Computed values

According to r2SCAN meta-GGA, ThOsH6 (space group No. 166) (at 4 GPa) has a V/N of 8.4 Å^3/atom.
At the DFT-LDA level, In4AlN5 (space group I-4m2) shows a V/N of 14.0 Å^3/atom.
At the r2SCAN+D4 level, K2CdThTe3S (space group No. 6) shows a V/N of 35.5 Å^3/atom.
At the mBEEF level, SrZnCdF6 (space group No. 149) (+1% biaxial strain in the (0001) plane) shows a V/N of 15.9 Å^3/atom.
According to DFT (PBEsol), Fr4BiAsSb4 (space group No. 42) has a V/N of 48.0 Å^3/atom.
At the DFT-LDA level, YGe2TaO8 (space group No. 119) shows a V/N of 11.7 Å^3/atom.
According to MACE-MPA-0 (machine-learned potential), BaSrPtSi (space group No. 160) has a V/N of 34.2 Å^3/atom.
According to r2SCAN+D3(BJ), Si2CGe (space group No. 186) (-2.25% biaxial strain in the (0001) plane) has a V/N of 14.5 Å^3/atom.
According to r2SCAN+D3(BJ), Al2NP (space group No. 26) (at 4 GPa) has a V/N of 14.1 Å^3/atom.
According to optB88-vdW, NbV2Al3 (space group No. 12) has a V/N of 15.1 Å^3/atom.
At the r2SCAN meta-GGA level, ScTaO4 (space group C2/c) shows a V/N of 11.0 Å^3/atom.
At the PET-OMat-S (machine-learned potential) level, TiPtAl2 (space group No. 225) shows a V/N of 15.2 Å^3/atom.
According to DFT (PBEsol), ordered CsGaBr0.5Cl2.5 (space group No. 1) has a V/N of 34.5 Å^3/atom.
According to r2SCAN meta-GGA, MgHgS2 (space group P-4m2) (at 4 GPa) has a V/N of 22.8 Å^3/atom.
In the lab, unstrained TaRh3 (Pm-3m) shows a volume of 14.38 Å³/atom (diffraction). At the PET-OMAD-S (machine-learned potential) level, L12 TaRh3 (space group Pm-3m) (-1.2% uniaxial strain along [001]) shows a V/N of 14.1 Å^3/atom.
According to vdW-DF2, ordered Sc0.75Al0.25N (space group No. 12) (+1.5% biaxial strain in the (001) plane) has a V/N of 11.5 Å^3/atom.